Simulation summary

B2 iron rhodium was studied in r²SCAN, where its per-atom electron population of the occupied Fe(3d) states equals 6.4, its barycentre of the filled part of the Fe 3d band referenced to the Fermi energy equals -4.07 eV, its per-atom electron population of the occupied Rh(4d) states equals 8.4 and its barycentre of the filled part of the Rh 4d band referenced to the Fermi energy equals -3.37 eV.

Within r²SCAN, the 119Sn Mössbauer spectrum of ScCu<sub>9</sub>Sn<sub>2</sub> (#166) is found to have a Sn isomer shift relative to CaSnO<sub>3</sub> or SnO<sub>2</sub> of 1.95 mm/s, a Sn quadrupole splitting of 0.14 mm/s, a tin electric field gradient (V<sub>zz</sub>) of -1.69 ×10²¹ V/m² and a (V<sub>xx</sub> − V<sub>yy</sub>)/V<sub>zz</sub> at the Sn site of 0.00.

FeRhF<sub>6</sub> (#148) was studied in r2SCAN+U shifted to the HSE06 gap, where its refractive index for 589 nm light polarised normal to the c axis equals 1.83 and its index of refraction along c at a wavelength of 589 nm equals 1.89.

Within r2SCAN+rVV10, AgNb2Se2S4 (C2/m) is found to have a density of states at the Fermi level of 0.60 per eV per atom.

MnCr<sub>2</sub>Te<sub>4</sub> (#227) was studied in r2SCAN + spin-orbit coupling, where its spin-only saturation magnetization μ₀M_s equals 0.68 T.

Within r²SCAN, HfRh (#221) is found to have a ΔE<sub>f</sub> of -0.88 eV/atom. Experimentally, it has a formation enthalpy of -191.6 kJ/mol (experimental value quoted from Topor and Kleppa).

PbCd(CO<sub>3</sub>)<sub>2</sub> (#148) was studied in r2SCAN shifted to the HSE06 gap, where its refractive index for 589 nm light polarised normal to the c axis equals 1.93 and its index of refraction along c at a wavelength of 589 nm equals 1.73.

Within r²SCAN, NaF<sub>2</sub> (#71) is found to have a hole effective mass along b of 0.62 m0, a hole effective mass along [001] of 9.7 m0 and an effective mass of holes in the a direction of 11 m0.